compound & space group & system & theory & result & measured \\
\hline
cubic Cs3NaCl4 & No. 221 & - & HSE06@PBE & calculated band gap 5.35 eV & - \\
zinc-blende indium phosphide & - & ε = -1.5% along [111], all other strain components zero & LDA & energy relative to the unstrained cell 2.294 meV/atom; uniaxial stress, positive in tension -1.974 GPa & - \\
cubic Cd3HgS4 & No. 215 & - & PET-OMAD-S (machine-learned potential) & volume 24.9 Å³ per atom & - \\
rock-salt titanium nitride & No. 225 & - & PET-OMat-S (machine-learned potential) & volume 9.6 Å³ per atom & volume 9.51 Å³/atom (diffraction) \\
tetragonal lanthanum aluminum germanide (LaAlGe) & No. 109 & - & PBE & volume 23.9 Å³ per atom & volume 23.23 Å³/atom (diffraction) \\
lonsdaleite germanium & - & at a pressure of 3 GPa & PBEsol & change in volume -4.054 % & - \\
2H-LiNbS2 & - & uniaxial strain ∥ [0001]: -1% & PBEsol & lowest optical phonon at the zone centre (negative if imaginary) 64.21 cm⁻¹; mean lattice thermal conductivity at 300 K 16.10 W/(m K); lattice thermal conductivity across the c axis at 300 K 21.83 W/(m K); lattice thermal conductivity along the c axis at 300 K 4.630 W/(m K); mean lattice thermal conductivity at 300 K with a single isotope of each element 16.39 W/(m K) & - \\
hexagonal Sc2Si & No. 194 & - & PET-OMAD-S (machine-learned potential) & volume 18.3 Å³ per atom & - \\
tetragonal TiMo5Pt2 & No. 115 & - & PET-OMat-S (machine-learned potential) & bulk modulus 233 GPa & - \\
cubic LiGa3 & No. 221 & - & LDA & volume 15.2 Å³ per atom & - \\
Na2Se & Fm-3m & on the lattice of Na2S & PBE & hole mass (harmonic mean over directions) 0.725 m_e & - \\
tetragonal W2Al3 & No. 139 & - & PET-OMAD-S (machine-learned potential) & volume 15.3 Å³ per atom & - \\